Calculated properties

When GeSe (Pnma) is measured, the volume is 22.91 Å³/atom (diffraction). Calculations on alpha-germanium selenide with r2SCAN+rVV10 yield an average volume per atom of 23.6 Å^3/atom.

With r2SCAN with HSE06 band edges, we obtain for a Sn-on-Ge antisite (Sn<sub>Ge</sub>) in Cd<sub>2</sub>SnGeP<sub>4</sub> (I-4, No. 82) (under the most favorable growth conditions for the defect) a defect formation energy at the valence band maximum (q = +2) of 0.94 eV and a defect formation energy at the valence band maximum (q = 0) of 0.07 eV.

With DFT (r2SCAN), we obtain for a LaRhSn<sub>2</sub>(100) slab (Cmcm, No. 63) (terminated by LaRhSn<sub>2</sub> over LaRhSn<sub>2</sub>) an outward displacement of the outermost Rh atoms relative to the slab centre of -0.16 Å.

Calculations on Al on Hf's site next to Ta on Hf's site in HfO2 (Pca21) with hybrid DFT (HSE06) (remark: some electrons of Al_Hf–Ta_Hf(-5) may be the host's own; Al_Hf–Ta_Hf(-5) may not be converged; some electrons of Al_Hf–Ta_Hf(-6) may be the host's own; Al_Hf–Ta_Hf(-6) may not be converged) yield a (-5/-6) charge transition level above the VBM of 5.74 eV and a (-5/-6) charge transition level below the CBM of 0.34 eV.

With r2SCAN with HSE06 band edges, we obtain for a Ge-on-Cd antisite (Ge<sub>Cd</sub>) in wurtz-stannite Ag<sub>2</sub>CdGeS<sub>4</sub> (under the most favorable growth conditions for the defect) (remark: further charges may be stable) a ΔH<sub>f</sub> (E<sub>F</sub> = E<sub>VBM</sub> + E<sub>g</sub>/2) of 0.69 eV.

With r2SCAN+rVV10, we obtain for the triclinic C₆H₄AgN₅(0 2 1) surface (P1̄) (2 H (out of AgCNH₂) termination above C₂N (out of C₃N₂H), a half layer of N, a half layer of C, a half layer of N, CNH (out of C₃N₂H), AgCN (out of AgCNH₂) and H) a directionally averaged tensile surface stress of -0.1 N/m.

Calculations on the (10-10) surface of HfCuGa (P63/mmc) (ending in CuGa over 2 Hf) with DFT (r2SCAN) yield a directionally averaged tensile surface stress of 3.4 N/m.

Calculations on a Ba vacancy (V<sub>Ba</sub>) in Ba<sub>2</sub>P<sub>2</sub>Se<sub>6</sub> (barium hexaselenohypodiphosphate) (P2<sub>1</sub>/c, No. 14) (under the most favorable growth conditions for the defect) with r2SCAN+rVV10 with HSE06 band edges yield a ΔH<sub>f</sub> (E<sub>F</sub> = E<sub>VBM</sub> + E<sub>g</sub>/2) of 0.31 eV.